DFT results

ScGa₃O₆ in Cm, No. 8, (001)-plane biaxial strain: +1.6% / GFN1-xTB (tight binding) / energy relative to the unstrained cell 3.909 meV/atom / mean in-plane stress, positive in tension 3.729 GPa
CdF₂ in P3₁21, No. 152 / LDA / mean electron effective mass 0.33 m_e; vs experiment: CdF2 (Fm-3m): electron mass 0.4 m_e
body-centered tetragonal ZnO, -2.25% [100] uniaxial strain / PBEsol / lowest optical phonon at the zone centre (negative if imaginary) 42.12 cm⁻¹
Co2NiSi6 in P-3m1, +1.8% shear strain between [1-100] and [11-20] / optB88-vdW / density of states within about 0.2 eV of the Fermi level 0.250 states/eV per atom / energy relative to the unstrained cell 0.956 meV/atom / shear stress 1.326 GPa
Ga2AlAs3 in P3m1, +2.4% biaxial strain in the (0001) plane / r²SCAN / volume 23.7 Å³/atom
LiGaO2 in P4/mmm, +1.6% uniaxial strain along [001] / SevenNet-l3i5+D3(BJ) (machine-learned potential) / energy relative to the unstrained cell 2.905 meV/atom / uniaxial stress, positive in tension 6.788 GPa
Cs3KAg2Sb2 in Pm / HSE06@PBE / calculated smallest direct gap 1.633 eV
MgHgS₂ in R3m, No. 160, (0001)-plane biaxial strain: -3.6% / HSE06@PBE / calculated band gap 1.75 eV
TiWAl₂ in P4/mmm, No. 123 / PBE / density 7.491 g/cm³ / mean distance to the nearest neighbour 2.763 Å / lattice constant a 2.763 Å / lattice constant c 8.293 Å / mean distance from the W site to its 12 nearest neighbours 2.811 Å
NaCuCl2 in P4/mmm / PBE (remark: doubtful: the gap is so narrow that the bands may be inverted) / mean electron effective mass 0.30 m_e
LaYAl2O6 in I-42m, +0.8% uniaxial strain along [100] / SevenNet-0 (machine-learned potential) / volume 10.8 Å³/atom
LuIn₂Al in P4/mmm, No. 123 / PBEsol (remark: without LO-TO splitting) / highest zone-center phonon frequency 214 cm-1
ScGaN₂ in P6̄m2, No. 187, fixed ScAlN₂ cell / rev-vdW-DF2 / calculated smallest direct gap 0.663 eV
La₂WO₆ in P2₁2₁2₁, No. 19, +2% [010] uniaxial strain / r²SCAN / lattice constant a 5.441 Å / lattice constant b 9.611 Å / lattice constant c 10.32 Å / density 6.864 g/cm³ / mean distance to the nearest neighbour 2.033 Å / shortest distance from La to its first shell of neighbours 2.363 Å
AuAgZn₂ in Fm3̄m, No. 225, (001)-plane biaxial strain: +1.6% / SevenNet-l3i5 (machine-learned potential) / volume 16.2 Å³/atom; vs experiment: unstrained AuAgZn2 (Fm-3m): volume 15.60 Å³/atom (diffraction)
CdSnZnO₃ in P4mm, No. 99 / PBE+D3(BJ) / volume 14.2 Å³/atom
TiAl3-type TaGa₃ / PBE+SOC / density of states within about 0.2 eV of the Fermi level 0.181 states/eV per atom / mean Fermi velocity 3.483 10⁵ m/s
AlB2-type ZrB₂ / PBE (remark: without LO-TO splitting) / highest zone-center phonon frequency 772 cm-1
TiCrCl₆, 2D form / PBEsol / electron affinity 5.06 eV
TiSiO₄ in Cmmm, No. 65 / GW (G₀W₀@PBE) / calculated smallest direct gap 2.789 eV
WMo₂ReS₈, 2D form / PBEsol / density of states within about 0.2 eV of the Fermi level 0.380 states/eV per atom
TiMoN₂ in P3̄m1, No. 164, at 15 GPa / revPBE / density of states within about 0.2 eV of the Fermi level 0.251 states/eV per atom
Hg₅S₄Se in R3m, No. 160 / PW91 / volume 26.8 Å³/atom
wurtzite CdTe, (0001)-plane biaxial strain: +2% / HSE06@PBE / calculated smallest direct gap 1.173 eV; vs experiment: CdTe (P63mc): band gap 1.47 eV (film, UV-Vis absorption)